Computed values

With HSE06, we obtain for CuAuSn [F-43m, #216] a calculated band gap of 0.00 eV.
Calculations on AgMg5 [P-62m, #189] with HSE06 yield a calculated band gap of 0.00 eV.
Calculations on tantalum(V) nitride [Cmcm, #63] (under biaxial strain of +2.25% in the (010) plane) with HSE06 yield a calculated band gap of 1.94 eV.
With HISS, we obtain for CuAg2 [Fmmm, #69] a calculated band gap of 0.00 eV.
Calculations on PdNi2Ga [P4/mmm, #123] (under biaxial strain of -1.6% in the (110) plane) with r2SCAN yield a calculated band gap of 0.00 eV.
Calculations on InSiS3 [P-31m, #162] with HSE06+D3(BJ) yield a calculated band gap of 2.14 eV.
With HSE06, we obtain for Ti4AlN2S [P-6m2] (on the lattice of Ti4AlC2S) a calculated band gap of 0.00 eV.
Calculations on CrC4 [P4/mnc, #128] with PBEsol yield a calculated band gap of 0.00 eV.
Calculations on Cu2SiS3 [Cmc2_1, #36] (uniaxial [100] strain of +2%) with WC yield a calculated band gap of 1.25 eV. When unstrained Cu2SiS3 (Cc) is measured, the band gap is 2.56 eV (powder).
Calculations on Nb2Ni [I4/mcm, #140] ((100) plane strained biaxially by +2.4%, remaining dimensions unchanged) with WC yield a calculated band gap of 0.00 eV.
With B1WC, we obtain for MgCN2 [P63/mmc] a calculated band gap of 4.89 eV.
Calculations on CrCo2Ga [I4/mmm] with HSE06 yield a calculated band gap of 0.00 eV.